VIrSi2 in Pmc2_1, #26 by r²SCAN -> maximum distance from Si to its first-shell neighbors 2.638 Å
thenardite (Na2SO4) in Fddd, +1.5% biaxial strain in the (001) plane by r²SCAN -> ΔE vs. the undeformed cell 1.372 meV per atom, average in-plane stress (tensile positive) 1.423 GPa
cubic ThO2, +5.4% shear strain between [001] and [110] by PET-MAD-S 1.6 (machine-learned potential) -> frequency of the lowest Γ-point optical mode (negative values denote imaginary frequencies) 246.8 cm-1
Mg6CdZnSe8 in Cmmm, #65, -1% biaxial strain in the (100) plane by LDA -> lattice parameter a 7.691 Å, lattice constant b 21.45 Å, cell length c 3.771 Å, theoretical density 5.099 g/cm3, mean nearest-neighbour (NN) spacing 2.665 Å, shortest Zn nearest-neighbour distance 2.602 Å
Co3IrSi8 in Cmmm by PBE -> near-Fermi-level density of states (DOS, window half-width ≈ 0.4 eV) 0.334 states/eV per atom
wurtzite SiGe in P6_3mc, #186 by PBEsol -> calculated minimum vertical band gap 0.297 eV
CaV2As2 in P-3m1, -0.75% biaxial strain in the (0001) plane by PBE -> V/N 19.5 A^3/atom
SrCaPCl in P4/mmm, #123 by HSE06 -> calculated bandgap energy 0.78 eV
γ-CuBr in F-43m by GFN1-xTB (tight binding) -> V/N 24.5 A^3/atom [measured: volume 23.03 Å³/atom (diffraction)]
CaCu5-type SrCu5 in P6/mmm, #191, -3% biaxial strain in the (0001) plane by PET-OMAD-S (machine-learned potential) (remark: without LO-TO splitting) -> highest Γ-point phonon frequency 251 cm-1
InGaNAs in R3m, #160, at 2 GPa by PBE -> lattice parameter a 3.782 Å, cell length c 18.62 Å, theoretical density 5.906 g/cm3, mean nearest-neighbour (NN) spacing 2.144 Å, shortest As nearest-neighbour distance 2.395 Å, maximum distance from As to its first-shell neighbors 2.643 Å
HfTi2TaN4 in P3m1, +5.4% shear strain between [0001] and [1-100] by PBEsol -> near-Fermi-level density of states (DOS, window half-width ≈ 0.4 eV) 0.368 states/eV per atom